We ran r²SCAN on antiperovskite Sc3InN and found that its average volume per atom is 17.7 Å³/atom. In experiments on it, the volume is 17.60 Å³/atom (diffraction).